DFT results

tetragonal ordered Mg0.5Zn0.5O [P-4m2], (100) in-plane biaxial strain of +1.6%
functional: LDA
calculated lowest direct band-gap energy E_dir: 1.803 eV
experiment: Mg0.5Zn0.5O (alloy, P63mc): band gap = 4.5 eV (film)

rutile tin dioxide [P42/mnm], at 4 GPa
functional: revPBE+D3
V/N: 12.6 A^3/atom
experiment: SnO2 (P42/mnm) at ambient pressure: volume = 11.92 Å³/atom (diffraction)